Compound & Symmetry & Case & Theory & Remark & Result & expt. \\
\hline
CsIr$_{2}$P$_{2}$ & I4/mmm & - & Ziman's formula (on r²SCAN's electron-phonon coupling, with PBEsol's spin-orbit correction) & - & relative increase in electron-phonon resistivity with temperature at 300 K in r²SCAN (spin-orbit correction included, if any) 0.386 % per K & - \\
CaPtO$_{3}$ & Cmcm & - & PBE0 & - & cell volume per atom 11 Å³/atom & volume = 11.40 Å³/atom (diffraction) \\
BaSn$_{3}$O$_{4}$ & P-62c & - & Boltzmann equation in r²SCAN & - & r2SCAN coherence fraction κ$_{C}$/(κ$_{P}$ + κ$_{C}$) at 300 K 5.15 %; lattice thermal conductivity anisotropy ratio κ$_{max}$/κ$_{min}$ at 300 K (BTE, r2SCAN) 3.76; smallest principal value of the lattice thermal conductivity tensor at 300 K from the Boltzmann transport equation with r²SCAN 1.84 W/m·K; mode-averaged phonon linewidth normalized by frequency at 300 K with the r2SCAN meta-GGA 2.6 %; Tr(κ$_{L}$)/3 at 300 K from DFT (r2SCAN) and the Boltzmann transport equation 3.54 W/m·K & - \\
Mn$_{6}$Co$_{6}$Ga$_{3}$Ge & R3m & - & PBEsol & - & ρ$_{ph}$(300 K) along the most conductive axis 44.22 micro-ohm cm & - \\
Co$_{2}$(CO$_{3}$)(OH)$_{2}$ & P2$_{1}$/c & - & r²SCAN+U & - & thermal-conductivity-weighted median phonon mean free path Λ$_{50}$ at 300 K (Boltzmann transport, r2SCAN with Hubbard U) 18.4 nm; four-phonon contribution to the total scattering rate of heat-carrying phonons at 300 K (BTE, r2SCAN+U) 14.1 %; fraction of bulk lattice thermal conductivity retained at a grain size of 50 nm (300 K, r2SCAN+U) 70.4 % & - \\
Mn$_{3}$Co$_{4}$Si & I4/mmm & double counting: fixed, bands: r2scan, kelvin: 600 & r²SCAN+DMFT at 600 K with a fixed double counting & - & sensitivity of the electrical resistivity to a factor-of-ten decrease in the assumed scattering rate 5 %; DMFT power factor in the paramagnetic state at 600 K 0.7 μW/(cm K²); electronic thermal conductivity κ$_{e}$ in the paramagnetic state at 600 K from DMFT 9.2 W/m·K & - \\
BaAs$_{2}$(011) & Pc & - & r²SCAN+rVV10 & may be polar & γ$_{surf}$ 0.7 J m-2 & - \\
Sc2S & P4/nmm & - & r2SCAN & - & magnetic moment 0.1 μ_B/atom & - \\
Ni5Pt4 & I4/mmm & - & r2SCAN & - & cell volume per atom 13 Å³/atom & - \\
K$_{2}$Fe$_{4}$O$_{7}$ & P-31m & - & r²SCAN+U with the gap of HSE06, with independent particles & - & imaginary refractive index k of the film at 248 nm 0.89; n$_{film}$(248 nm) 2.50 & - \\
C40 VSi2 & P6422 & - & r2SCAN & - & cell volume per atom 12 Å³/atom & volume = 12.82 Å³/atom (diffraction) \\
BaPb(BO$_{3}$)$_{2}$ & R-3 & - & r²SCANh & - & calculated energy gap 3.5 eV & - \\
MgTiIn$_{2}$ & P4/mmm & - & PBEsol & - & theoretical density 6.40 g/cc; decomposition energy (negative if stable) 6 meV/atom; DOS at the Fermi level 0.43 per eV per atom & - \\
Cu$_{2}$InAlSe$_{2}$S$_{2}$(110) & C2 & - & r2SCAN & - & γ$_{surf}$ 0.5 J m-2 & - \\
two-layer pseudowollastonite (CaSiO3) & C2/c & - & r2SCAN & - & cell volume per atom 13 Å³/atom & volume = 13.27 Å³/atom (diffraction) \\
SrHfP$_{2}$ & R-3m & temperature: 350, mass of: Hf, mass: 91.2 & Boltzmann equation in r²SCAN, with Hf's mass set to 91.2 & without scattering by electrons; metallic, and in good metals electrons carry most of the heat; the lattice part leaves out scattering by electrons, so may be too high & directionally averaged κ$_{L}$ at 350 K from the r2SCAN phonon BTE with one element's mass altered 9.04 W/m·K; lattice thermal conductivity along the most conductive direction at 350 K (BTE, r2SCAN, atomic mass of one element changed) 9.18 W/m·K; κ$_{lat}$ along the lowest-conductivity axis (T = 350 K, BTE, r²SCAN, mass of one atomic species changed) 8.76 W/m·K; r2SCAN-BTE phonon thermal conductivity anisotropy factor (highest/lowest direction) at 350 K after changing the atomic mass of one element 1.05; isotopically pure average lattice thermal conductivity at 350 K (r2SCAN, BTE, one element's mass changed) 9.12 W/m·K; κ$_{L}$ along a at 350 K (BTE, r2SCAN, one element's mass modified) 9.18 W/m·K & - \\
Ta2Re & I4/mmm & - & the Boltzmann equation for a metal (r²SCAN, scaled by Ziman's formula, with PBEsol's spin-orbit correction) & - & electrical resistivity due to phonon scattering at 77 K in the Ziman approximation, using r2SCAN with any correction for spin-orbit interaction 0.86 micro-ohm cm & - \\
LiYSe$_{2}$ & R-3m & - & r2SCAN & - & ΔE$_{f}$ -2.0 eV atom⁻¹ & - \\
Mg$_{2}$AsN$_{3}$(110) & Cmc2$_{1}$ & - & r2SCAN & - & γ$_{surf}$ 1.7 J m-2 & - \\
Mg$_{2}$Ni$_{3}$Sn$_{2}$ & R3m & - & PBEsol & - & ΔE$_{f}$ -0.3 eV atom⁻¹ & - \\
Ga$_{2}$GeSe & P-4m2 & - & r²SCAN+rVV10 & - & cell volume per atom 23 Å³/atom & - \\
Fe$_{5}$Ge & P-3m1 & - & Meep, on r²SCAN & - & wire-grid polarisation extinction ratio for 193 nm light 22.3 dB; TM transmittance of the wire-grid polarizer at 193 nm 28 % & - \\
BaTi$_{2}$O$_{5}$ & Pnma & - & DD-RSH-CAM with spin-orbit coupling & - & calculated energy gap 6.0 eV & BaTi2O5 (C2): band gap = 3.4 eV (single crystal, optical absorption edge) \\
PbTi3O7 & P21/m & - & r²SCANh & - & ε$_{s}$ 48 & - \\
Sc7Ir2S2 & Imm2 & - & r2SCAN & - & magnetic moment 0.0 μ_B/atom & - \\
Y5InSe4 & I4/m & - & r²SCAN+rVV10 & - & ΔE$_{f}$ -1.8 eV atom⁻¹ & - \\
Ti$_{2}$ZnN & P6$_{3}$/mmc & - & r2SCAN & - & ħω_p (r²SCAN) 3.65 eV; 300 K resistivity of 8-nm-wide square nanowires calculated with the r²SCAN functional 41.1 micro-ohm cm; electrical resistivity due to phonon scattering at 77 K, calculated with Ziman's formula and the r2SCAN functional 5.41 micro-ohm cm; Drude mean free time of electrons at 300 K from the r2SCAN functional 10.6 fs; phonon-limited temperature coefficient of resistivity α (r2SCAN, 300 K) 0.384 % per K; maximum-to-minimum directional resistivity ratio from the r²SCAN functional 2.20 & - \\
Pr$_{2}$Ga$_{2}$Ge & Cmcm & - & r2SCAN & - & bulk modulus B 75 GPa & - \\
Ho$_{3}$Rh$_{2}$In$_{4}$ & P-6 & - & r²SCAN+rVV10 & - & ΔE$_{f}$ -0.8 eV atom⁻¹ & - \\
TlBiO$_{3}$ & R3c & - & a switching path (energies and Berry phases in r²SCAN) & - & ideal polarisation reversal field 41.9 MV/cm & - \\
ZrPtGe & Pnma & - & HSEsol & - & cell volume per atom 17 Å³/atom & volume = 16.91 Å³/atom (295 K, diffraction) \\
neodymium silver silicide NdAg2Si2 & I4/mmm & - & r2SCAN & 4f moments left out & magnetic moment 0.0 μ_B/atom & - \\